OFR2 run on pyrite-type zinc disulfide finished: heat of formation = -0.47 eV per atom
evGW0 run on KZn4(BO3)3 (space group P2/c, monoclinic), geometry: r2SCAN finished: calculated minimum vertical gap between the valence and conduction bands = 6.40 eV
DFT-r2SCAN run on CeSn3 (space group Pm-3m, cubic) finished: cell volume per atom = 26.4 Å³ per atom; vs lab value: volume = 26.14 Å³/atom (diffraction)
DFT (LDA) run on chalcopyrite copper gallium sulfide finished: calculated minimum vertical gap between the valence and conduction bands = 0.90 eV; vs lab value: band gap = 2.43 eV (chalcopyrite)
BLYP run on Er2CdS4 (space group Fd-3m) (remark: 4f levels left out) finished: calculated energy gap = 1.15 eV; vs lab value: optical gap = 1.8 eV (spinel, approximate, optical absorption)
DFT-HSE06 run on rutile MgF2 (space group P42/mnm) finished: calculated minimum vertical gap between the valence and conduction bands = 9.39 eV; vs lab value: optical gap = 11.8 eV (single crystal, approximate one-photon absorption edge)
HSE06+D3 run on Ni3Sn4 (space group C2/m, monoclinic) finished: G (polycrystalline average) = 62.7 GPa, isotropic Young's modulus = 162 GPa, ν (polycrystalline) = 0.293, elastic modulus C11 = 234 GPa, elastic modulus C12 = 92.2 GPa, elastic modulus C13 = 74.1 GPa; vs lab value: shear modulus = 50 GPa (293 K, from Young's modulus and Poisson's ratio measured in compression), Young's modulus = 133 GPa, Poisson's ratio = 0.33 (static compression test)
LAK run on C15 ScCo2 finished: heat of formation = -0.18 eV per atom; vs lab value: formation enthalpy = -97.49 kJ/mol, or -0.3368 eV/atom (powder, direct synthesis calorimetry)
DFT (LDA) run on B20 PtAl (space group P213, cubic) finished: cell volume per atom = 14.1 Å³ per atom
DFT-r2SCAN run on rock-salt strontium oxide finished: heat of formation = -2.98 eV per atom; vs lab value: formation enthalpy = -590.4 kJ/mol, or -3.06 eV/atom (298 K)
r2SCAN+D4 run on chalcopyrite zinc tin phosphide (remark: the highest of several in any direction) finished: longitudinal optical phonon frequency at the Γ point = 364 cm-1
RPBE run on defect stannite HgIn2Te4 finished: heat of formation = -0.29 eV per atom
PBE0 run on chalcostibite copper antimony disulfide (space group Pnma, orthorhombic) finished: calculated minimum vertical gap between the valence and conduction bands = 2.33 eV; vs lab value: smallest direct gap = 1.45 eV (powder, diffuse reflectance)
DFT (LDA) run on bismuth zinc oxyborate (space group Pba2, orthorhombic) finished: G (polycrystalline average) = 50.9 GPa, isotropic Young's modulus = 133 GPa, ν (polycrystalline) = 0.307, elastic modulus C11 = 188 GPa, elastic modulus C12 = 78.0 GPa, elastic modulus C13 = 78.4 GPa
HSE06+D3 run on NaGe3P3 (space group Pmc21, orthorhombic) finished: lattice parameter a = 3.582 Å, length of lattice vector b = 8.120 Å, lattice parameter c = 10.164 Å; vs lab value: a = 3.628, b = 8.407, c = 10.332 Å (93 K, diffraction, on the paper's own axes)
DFT (LDA) run on V2CAs MAX phase finished: V spin magnetic moment ms = 0.00 μB